Calculated properties

1. SiP2O7 (P63/m, #176): HSE06@PBE calculated band gap Eg 8.13 eV
2. CdZnSSe (P3m1, #156), at the lattice parameters of HgZnSSe: DFT-PBEsol calculated band gap Eg 0.52 eV; vs measured: Cd0.5Zn0.5S0.5Se0.5 (wurtzite, P63mc): band gap = 2.43 eV (film, 300 K, optical transmission)
3. AgPbAs (P42/mmc, #131): DFT-PBEsol calculated band gap Eg 0.00 eV
4. CdI2-type HfSe2: PBEsol0 calculated band gap Eg 1.54 eV; vs measured: band gap = 1.1 eV
5. Ge2CO6 (C222, #21), P = 5 GPa: HSE06@PBE calculated band gap Eg 5.46 eV
6. GaInAsSb (Pmm2, #25), +2% uniaxial deformation along [010], cell otherwise fixed: TASK calculated band gap Eg 0.00 eV
7. B1 ZnO, under biaxial strain of -1% in the (111) plane: DFT-PBE calculated band gap Eg 0.73 eV; vs measured: unstrained ZnO (hexagonal): band gap = 3.3 eV (4 K, direct)
8. AlN, at the lattice parameters of GaN: GW (G₀W₀@PBE) calculated band gap Eg 4.90 eV; vs measured: unstrained AlN (2H, P63mc): band gap = 6.2 eV (300 K)
9. rutile TiO2 (P42/mnm, #136): DFT-r2SCAN calculated band gap Eg 2.23 eV; vs measured: band gap = 3.0 eV (rutile)
10. HfTiO4 (P21/m, #11): PBE0 calculated band gap Eg 5.93 eV; vs measured: HfTiO4 (orthorhombic, Pbcn): optical gap = 3.42 eV (film, annealed, indirect allowed transition, XPS Hf:Ti 0.38:0.62, optical absorption)
11. Ta2O5 (Pmm2, #25): AM05 calculated band gap Eg 2.09 eV; vs measured: Ta2O5 (phase not stated): band gap = 3.9 eV
12. SnCd2Se2Te (P3m1), at 1.5 GPa: PW91 calculated band gap Eg 0.00 eV
13. Cd2SeTe (P-4m2, #115), under biaxial strain of +3% in the (001) plane: HSE06@PBE calculated band gap Eg 1.13 eV
14. Ge8SSe7 (Pm, #6), uniaxially strained by -1.2% along [010]: HSE06@PBE calculated band gap Eg 1.23 eV
15. Cd2MgTe3 (I-4m2): HSE06@PBE calculated band gap Eg 1.97 eV
16. TiOF2 (P4/mmm, #123): LDA (VWN) calculated band gap Eg 2.11 eV; vs measured: TiOF2 (cubic, Pm-3m): band gap = 2.97 eV (powder, UV-Vis diffuse reflectance)
17. KNaMgF4 (I4mm), -2.4% biaxial strain in the (001) plane: HSE06@PBE calculated band gap Eg 8.53 eV
18. MoCr3O8 (P2/m, #10), uniaxially strained by -2.4% along [001]: PBE+U calculated band gap Eg 0.00 eV
19. rutile SnO2, under biaxial strain of +1% in the (001) plane: HSE06@PBE calculated band gap Eg 2.25 eV; vs measured: SnO2 (P42/mnm): band gap = 3.6 eV (n-type)
20. K5NCl2 (P4/mmm, #123): DFT-PBE calculated band gap Eg 0.00 eV
21. Ge2SSe (Pmn21, #31): DFT-r2SCAN calculated band gap Eg 1.04 eV; vs measured: Ge2SSe (alloy, Pnma): band gap = 1.38 eV (polarised absorption and photoreflectance)
22. Pb2HfTiO6 (P21/c, #14): DFT-HSE06 calculated band gap Eg 2.50 eV
23. HfMoN2 (P-6m2, #187), (0001)-plane biaxial strain: +1.5%, cell clamped out of plane: BLYP calculated band gap Eg 0.00 eV
24. HfZr2Ti2N5 (Immm, #71), (001)-plane biaxial strain: +1%, cell clamped out of plane: DFT-PBEsol calculated band gap Eg 0.00 eV
25. Al2AsSb (P3m1, #156), under biaxial strain of -1% in the (0001) plane: HSE06@PBE calculated band gap Eg 1.13 eV
26. SiGe5N8 (I-4, #82), under biaxial strain of +1.5% in the (001) plane: PBE0 calculated band gap Eg 4.18 eV
27. Si3N4 (P63/m, #176), at 15 GPa, initial structure P63: DFT-r2SCAN calculated band gap Eg 5.18 eV; vs measured: Si3N4 (amorphous) at ambient pressure: band gap = 5.0 eV (stoichiometric)
28. MgY2NiAg (Cmmm, #65), under biaxial strain of +1.5% in the (100) plane: optB88-vdW calculated band gap Eg 0.00 eV
29. YGaAlN3 (Cm, #8), uniaxially strained by +1.5% along [001]: DFT-PBE calculated band gap Eg 2.55 eV
30. HfGeSi2N4O2 (P1, #1): HSE06@PBE calculated band gap Eg 5.11 eV
31. TiMoAl6 (P4/mmm, #123), under biaxial strain of -3.6% in the (001) plane: DFT (LDA) calculated band gap Eg 0.00 eV
32. Ni2SnBi (P-6m2, #187), at the lattice parameters of Cu2SnBi: DFT-PBE calculated band gap Eg 0.00 eV